Calculated properties

AuCu2 (space group P-3m1)
functional: PBE
mean atomic volume: 14.4 Å^3/atom

GaIn3O6 (space group R3), Sn(In) center (site 3 of 3), sublattice concentration 1/12
functional: PBEsol
ΔE_sub: 0.52 eV

GaAl3O6 (space group R3)
functional: GW (G0W0@PBE)
computed band gap: 7.36 eV
lab value: GaAl3O6 (alloy, R-3c): band gap 7.88 eV (film, XPS energy-loss onset)

NiPd (11-20) surface (space group P-6m2), 6.8 Å thick film
functional: PBE
spin polarisation near the Fermi level: -76.81 %
largest atomic spin magnetic moment: 0.921 μB

B2 CoFe (space group Pm-3m), (110) surface, 4.0 Å film
functional: LDA
DOS near E_F (about ±0.2 eV): 0.794 states/eV per atom
spin polarisation near the Fermi level: -51.33 %
largest atomic spin magnetic moment: 2.782 μB

2H-GeSi, C(Ge) center, sublattice concentration 1/24
functional: r2SCAN
remark: doubtful
ΔE_sub: 1.33 eV

Mg3O5Zn2 (010) surface (space group Immm), 4.2 Å thick film
functional: PBEsol
computed band gap: 2.35 eV

Bh-ordered CoPt (11-20) surface, 5.4 Å thick film
functional: PBEsol
magnetic moment per atom: 1.17 μB per atom

lautite (AsCuS), (001) face, 8.0 Å thick film
functional: PBE+D4
DOS near E_F (about ±0.2 eV): 0.529 states/eV per atom

As2Ga4PSb (space group Pmm2)
functional: PBEsol
length of lattice vector a: 4.046 angstrom
unit cell dimension b: 4.047 angstrom
length of lattice vector c: 11.41 angstrom

GeAsSe (space group Pnna), sheet, 3 layers
functional: revPBE+D3(BJ)
EA: 3.85 eV

GeHf2N8Si3 (space group Pm)
functional: PBE
crystallographic density D_x: 5.783 g/cc
mean distance to the closest neighbouring atom: 1.808 angstrom
length of lattice vector a: 7.988 angstrom
unit cell dimension b: 3.112 angstrom
length of lattice vector c: 8.012 angstrom
angle between the a and c axes of the conventional cell: 115.5 deg

Lu2Co3Ru3B4 (space group Cmmm)
functional: MACE-MPA-0 (machine-learned potential)
ΔH_f: -0.50 eV per atom

Br2CsLi (space group P4/nmm), Vac(Li)⁰ center, cell size N_atoms = 32
functional: r2SCAN
remark: doubtful
net magnetic moment of the simulation cell (spin only): 0.014 μB
largest atomic spin magnetic moment: 0.062 μB

CsRbTl2BrCl5 (space group Imm2)
functional: MACE-MPA-0 (machine-learned potential)
remark: doubtful: the cell and its end members may not have kept one structure
E_mix (ref. Cs2Tl2BrCl5 and Rb2Tl2BrCl5, both I4mm): -0.367 meV atom⁻¹

B31 NiSi (100) surface, 5.1 Å thick film
functional: PBEsol
E_vac − E_F: 4.94 eV
lab value: NiSi (Pnma): work function 4.84 eV

CNb (110) surface (space group F-43m), 6.8 Å thick film
functional: SevenNet-0 (machine-learned potential)
surface energy γ: 1.87 J m-2
lab value: CNb (Fm-3m): mean surface energy 2.35 J/m²

cubic Mg3P2, As(P) center (site 1 of 2), sublattice concentration 1/16
functional: PET-OMat-S (machine-learned potential)
ΔE_sub: 0.18 eV

BiCuOSe (space group P4/nmm)
functional: r2SCAN
computed largest energy gap near the Fermi level: 0.561 eV
computed E_gap (HOMO-LUMO): 0.561 eV
lab value: band gap 0.8 eV (tetragonal ZrCuSiAs type, powder, 300 K, UV-Vis diffuse reflectance)

Al2As3Ga2Sb (space group R3m), Vac(Al)⁰ center (next to 1 As and 3 Sb), vs. pure elements, 32 atoms/cell
functional: PW91
remark: doubtful: it includes the strain energy of another functional's geometry
E_f: 2.01 eV

α-CTa2 (10-10) surface (space group P-3m1), 13.5 Å thick film
functional: PBE
surface energy γ: 3.63 J m-2

GeHfO8TiZr (space group I-4), Li(i)⁰ center, cell size N_atoms = 24
functional: r2SCAN
net magnetic moment of the simulation cell (spin only): 1 μB
largest atomic spin magnetic moment: 0.435 μB

HfZrS2Se2 (space group C2/m), sheet, 2 layers
functional: HSE06@PBE
computed minimum vertical band gap: 1.302 eV

CuAu-ordered GaInSb2
functional: MACE-MPA-0 (machine-learned potential)
mean atomic volume: 32.9 Å^3/atom

CoPZr2 (010) surface (space group P2_1/m), 5.5 Å thick film
functional: LDA
DOS near E_F (about ±0.2 eV): 1.038 states/eV per atom

MoN2Ti (space group P6_3/mmc)
functional: PBE
mean atomic volume: 9.9 Å^3/atom

perovskite BaS3Zr (001) surface (space group Pnma), 13.9 Å thick film
functional: HSE06@PBE
EA: 4.27 eV

Ge2Sb2Se2Te3 (space group Cm)
functional: SevenNet-0 (machine-learned potential)
mean atomic volume: 31.1 Å^3/atom

2H-S2Ta, freestanding sheet, 2 monolayers
functional: optB88-vdW
E_vac − E_F: 6.19 eV
lab value: S2Ta (P63/mmc): work function 5.6 eV

CSi3 (11-20) surface (space group R3m), 9.9 Å thick film
functional: r2SCAN
remark: doubtful
DOS near E_F (about ±0.2 eV): 0.202 states/eV per atom

Na2LiBi3S6 (space group C2/m)
functional: PET-OMat-S (machine-learned potential)
G_H: 22.88 GPa
modulus of elasticity (Hill average): 57.79 GPa
ω_max(Γ) of the simulation cell: 249.4 cm^-1
isotropic Poisson ratio (VRH): 0.263
v_L (polycrystal): 3.728 km s⁻¹
polycrystalline shear wave velocity: 2.115 km s⁻¹

C54-Si2Ti, Ga(Si) center, dopant: Ga, 4.17%
functional: PBE
length of lattice vector a: 4.816 angstrom
unit cell dimension b: 8.277 angstrom
length of lattice vector c: 8.589 angstrom
average bond length at the dopant site (10 nearest neighbors): 2.707 angstrom
ΔV_atom/V_atom: 0.689 %